Within G0W0 with the Bethe-Salpeter equation (from r2SCAN), cubic cesium tantalum sulfide (Cs3TaS4) (space group I-43m) is found to have a calculated optical band gap (G0W0-BSE) of 3.47 eV, a lowest direct exciton energy (G0W0+BSE) of 3.47 eV and a calculated exciton binding energy Eb accounted for in the optical band gap of 1.20 eV.
hexagonal ScHCl2 (space group P63/mmc) was studied in G0W0 with the Bethe-Salpeter equation (from r2SCAN), where its calculated optical band gap (G0W0-BSE) equals 4.42 eV, its lowest direct exciton energy (G0W0+BSE) equals 4.45 eV and its calculated exciton binding energy Eb accounted for in the optical band gap equals 0.64 eV.
tetragonal anhydrous beryllium sulfate (space group I-4) was studied in G0W0 with the Bethe-Salpeter equation (from r2SCAN) (remark: estimated for the indirect exciton, with the direct one at 9.66 eV), where its calculated optical band gap (G0W0-BSE) equals 9.44 eV.
tetragonal rubidium silver indium bromide (Rb2AgInBr6) (space group I4/m) was studied in G0W0 with the Wannier-Mott model (from r2SCAN) (remark: with the Wannier-Mott model standing in for that equation), where its calculated optical band gap (G0W0-BSE) equals 2.07 eV.
Within G0W0 with the Bethe-Salpeter equation (from r2SCAN), cubic cesium sodium scandium hydride (Cs2NaScH6) (space group Fm-3m) is found to have a calculated optical band gap (G0W0-BSE) of 4.36 eV, a lowest direct exciton energy (G0W0+BSE) of 4.36 eV and a calculated exciton binding energy Eb accounted for in the optical band gap of 1.44 eV.
Within G0W0 with the Bethe-Salpeter equation (from r2SCAN), triclinic K2Si5S11 (space group P1) is found to have a calculated optical band gap (G0W0-BSE) of 3.83 eV, a lowest direct exciton energy (G0W0+BSE) of 3.84 eV and a calculated exciton binding energy Eb accounted for in the optical band gap of 0.44 eV.
rhombohedral potassium beryllium arsenide (K4BeAs2) (space group R-3m) was studied in G0W0 with the Bethe-Salpeter equation (from r2SCAN), where its calculated optical band gap (G0W0-BSE) equals 1.93 eV, its lowest direct exciton energy (G0W0+BSE) equals 1.96 eV and its calculated exciton binding energy Eb accounted for in the optical band gap equals 0.28 eV.
cubic magnesium molybdate (space group F-43m) was studied in G0W0 with the Bethe-Salpeter equation (from r2SCAN) (remark: estimated for the indirect exciton, with the direct one at 4.58 eV), where its calculated optical band gap (G0W0-BSE) equals 4.42 eV. Experimentally, MgMoO4 (C2/m) has an optical gap of 4.97 eV (the energy at which the edge's Urbach tails converge, from 100 to 500 K, by optical absorption, on a single crystal).
Within G0W0 with the Bethe-Salpeter equation (from r2SCAN), NaVMoO6 (space group Cm) is found to have a calculated optical band gap (G0W0-BSE) of 3.29 eV, a lowest direct exciton energy (G0W0+BSE) of 3.32 eV and a calculated exciton binding energy Eb accounted for in the optical band gap of 1.49 eV.
Within G0W0 with the Bethe-Salpeter equation (from r2SCAN), monoclinic ordered Sr0.25Ca0.75B4O7 (space group Pm) is found to have a calculated optical band gap (G0W0-BSE) of 9.46 eV and a calculated exciton binding energy Eb accounted for in the optical band gap of 1.24 eV.
cubic magnesium diiodide (space group Fd-3m) was studied in G0W0 with the Bethe-Salpeter equation (from r2SCAN), where its calculated optical band gap (G0W0-BSE) equals 5.11 eV, its lowest direct exciton energy (G0W0+BSE) equals 5.11 eV and its calculated exciton binding energy Eb accounted for in the optical band gap equals 0.35 eV.
NaHS (space group P21/m) was studied in G0W0 with the Bethe-Salpeter equation (from r2SCAN), where its calculated optical band gap (G0W0-BSE) equals 5.10 eV, its lowest direct exciton energy (G0W0+BSE) equals 5.10 eV and its calculated exciton binding energy Eb accounted for in the optical band gap equals 0.76 eV.
orthorhombic thallium(I) orthovanadate (space group Imm2) was studied in G0W0 with the Bethe-Salpeter equation (from r2SCAN) (remark: estimated for the indirect exciton, with the direct one at 3.51 eV), where its calculated optical band gap (G0W0-BSE) equals 3.33 eV.
tetragonal anhydrous calcium sulfate (space group I41/amd) was studied in G0W0 with the Bethe-Salpeter equation (from r2SCAN), where its calculated optical band gap (G0W0-BSE) equals 8.72 eV, its lowest direct exciton energy (G0W0+BSE) equals 8.72 eV and its calculated exciton binding energy Eb accounted for in the optical band gap equals 1.06 eV.
Within G0W0 with the Bethe-Salpeter equation (from r2SCAN), monoclinic caesium azide (space group C2/m) (remark: estimated for the indirect exciton, with the direct one at 4.69 eV) is found to have a calculated optical band gap (G0W0-BSE) of 4.51 eV.
Within G0W0 with the Wannier-Mott model (from r2SCAN), tetragonal rubidium calcium arsenide (RbCaAs) (space group P4/nmm) (remark: with the Wannier-Mott model standing in for that equation, estimated for the indirect exciton, with the direct one at 2.55 eV) is found to have a calculated optical band gap (G0W0-BSE) of 2.39 eV.